With HSE06, we obtain for SnSr₂O₂SeS (space group Cm) a theoretical band gap of 3.1 eV.

Calculations on Zn₃BeS₂Se₂ (space group Amm2) with PBEsol yield a lowest optical phonon at the zone centre (negative if imaginary) of 59.97 cm⁻¹, a mean electronic relative permittivity of 6.454, a mean lattice thermal conductivity at 300 K of 13.38 W/(m K), a mean lattice thermal conductivity at 300 K with a single isotope of each element of 14.02 W/(m K) and a long-wavelength refractive index (mean over directions) of 2.541.

With PBEsol, we obtain for Ca2HfS4 (space group I4/mmm) a volume of 24 Å³ per atom.

Calculations on Sn₂CdZnP₃As (space group P1) (biaxially strained by +1% in the (001) plane) with PBEsol yield a theoretical band gap of 0.3 eV.

With SG4, we obtain for Ba₂CN₂Cl₂ (space group C2/m) an energy of formation of -1.6 eV per atom.

Calculations on K3AuSeS (space group R3c) with SOGGA11 (remark: doubtful: it includes the strain energy of another functional's geometry) yield an energy of mixing from K3AuSe2 and K3AuS2 in the R-3c structure of 1.023 meV/atom.

With r2SCAN+D3(BJ), we obtain for PtSnHfSe₆ (space group R3) a hole mass (harmonic mean over directions) of 0.563 m_e.

With PBEsol, we obtain for stannite-type HgCu₂SiTe₄ a shear modulus (Hill average) of 22.64 GPa, a Young's modulus (Hill average) of 59.88 GPa, an elastic constant C11 of 75.99 GPa, an elastic constant C12 of 46.17 GPa, an elastic constant C13 of 47.21 GPa and an elastic constant C33 of 72.46 GPa.

With HSE06, we obtain for Al4S2Te3Se (space group P1) (remark: doubtful: it includes the strain energy of another functional's geometry) an energy of mixing from Al2SSe2 and Al2STe2 in the Imm2 structure of 8.903 meV/atom.

Calculations on LiNiBr4 (space group I-4) with PBEsol (remark: not the ground state) yield an elastic constant C33 of 11.93 GPa, an elastic constant C44 of 5.16 GPa, a largest spin moment on one atom of 1.548 μB, a Poisson's ratio (Hill average) of 0.300, a longitudinal speed of sound in a polycrystal of 1.802 km/s and a transverse speed of sound in a polycrystal of 0.963 km/s.

With r²SCAN, we obtain for Ni5Al3 (space group Cmmm) a density of states within about 0.2 eV of the Fermi level of 0.468 states/eV per atom, a shear modulus (Hill average) of 86.74 GPa, a Young's modulus (Hill average) of 225.4 GPa, a Poisson's ratio (Hill average) of 0.299, a longitudinal speed of sound in a polycrystal of 6.645 km/s and a transverse speed of sound in a polycrystal of 3.557 km/s. Experimentally, Ni5Al3 (Cmmm) has a Young's modulus of 196 GPa.

With PET-OMat-S (machine-learned potential), we obtain for Al₂BaS₄ (space group I422) a lowest optical phonon at the zone centre (negative if imaginary) of 45.43 cm⁻¹.

With rVV10, we obtain for L12 Pd₃Ti (space group Pm3̄m) (biaxially strained by -1% in the (001) plane) a volume of 15 Å³ per atom. In the lab, unstrained Pd3Ti (Pm-3m) shows a volume of 13.94 Å³/atom (diffraction).

Calculations on TlLi₂SbO₄ (space group I4̄2m) (constrained to the Li₂TlAsO₄ lattice) with PBEsol yield a theoretical smallest direct gap of 1.655 eV.

Calculations on kesterite-type SnZnCu₂Se₄ (+3% shear, axes [110] and [001]) with PET-OMAD-S+D3(BJ) (machine-learned potential) yield an energy relative to the unstrained cell of 2.124 meV/atom and a shear stress of 1.037 GPa.

With PBEsol, we obtain for AlY₂N₃ (space group Immm) (remark: doubtful) a mean electronic relative permittivity of 9.322 and a long-wavelength refractive index (mean over directions) of 3.053.

Calculations on CoFe₃Ce₂P₄ (space group C222) with r²SCAN yield an elastic Debye temperature of 488.0 K.

With B1WC, we obtain for BeZnSe2 (space group P-4m2) (-1% uniaxial strain along [001]) a theoretical band gap of 3.4 eV.

With vdW-DF-cx, we obtain for ScIn2AlN4 (space group R-3m) (+2.4% biaxial strain in the (0001) plane) a volume of 12 Å³ per atom.

Calculations on Zn₂GeTe₄ (space group I4̄2m) with PBEsol yield a volume of 30 Å³ per atom.

With HSE06, we obtain for Mo2Al3 (space group C2/m) a bulk modulus of 171 GPa.

Calculations on In₄AgNi (space group P4/mmm) with PBEsol+DMFT yield a largest lasting moment of a d shell in the paramagnet of 0.026 μB, a largest instantaneous moment of a d shell of 0.955 μB and a mass enhancement of the quasiparticles of 1.085.

With r²SCAN, we obtain for KF₃ (space group R3̄m) (remark: doubtful) a hole mass (harmonic mean over directions) of 5.530 m_e.

Calculations on PdRaBr₆ (space group R3̄m) with PET-MAD-S 1.6 (machine-learned potential) yield an elastic constant C44 of 14.10 GPa, a Poisson's ratio (Hill average) of 0.279, a longitudinal speed of sound in a polycrystal of 2.551 km/s, a transverse speed of sound in a polycrystal of 1.413 km/s and an elastic Debye temperature of 147.4 K.